DFT results

Compound, Space group, System, Method, Result, observed
K₂O₃Pb, Cmc2₁, -, GGA-PBE, average volume per atom 19 A^3/atom, K2O3Pb (P63/mcm): volume 15.87 Å³/atom (diffraction)
Na₂O₆TcW, P2₁/c, -, HSE06 hybrid DFT, electronic band gap at the HSE06 level 1.20 eV, -
RbBaCuC4, I4mm, -, r2SCAN meta-GGA, electronic dielectric permittivity ε_el (r2SCAN meta-GGA) 3.38, -
Al₂C₂Ca, P3̄m1, -, HSE06 hybrid DFT, calculated minimum direct band gap 2.77 eV, -
CsAgO, I4/mmm, -, HSE06 hybrid DFT, calculated minimum direct band gap 2.76 eV, -
Hf₂S₃Te, P3̄m1, -, rev-vdW-DF2, heat of formation -1.4 eV per atom, -
CdCsSb, P6₃/mmc, -, HSEsol, magnetic moment per atom 0.0 Bohr magnetons per atom, -
ClMo₃Se₃, R3̄, -, r2SCAN+rVV10, mass density 6.22 g/cm3; signed distance to the hull of all other phases (positive above) 13 meV/atom; atomisation energy per atom 4.65 eV per atom; density of states at the Fermi energy 0.64 per eV per atom, -
AsBiO₆Sr₂, Cmc2₁, -, r2SCAN meta-GGA, magnetic moment per atom 0.0 Bohr magnetons per atom, -
Be₂V, Fd3̄m, -, r2SCAN meta-GGA, mass density 3.97 g/cm3; atomisation energy per atom 4.33 eV per atom; density of states at the Fermi energy 0.41 per eV per atom, Be2V (P63/mmc): density 3.8 g/cm³ (specific gravity)
CsSn₂Te₆Tl, P1, temperature: 200, r2SCAN meta-GGA, lattice thermal conductivity along [001] at 200 K obtained by solving the BTE with r2SCAN force constants 0.34 W/(m K), -
AlLi₃P₂, Ibam, -, LAK, heat of formation -0.8 eV per atom, -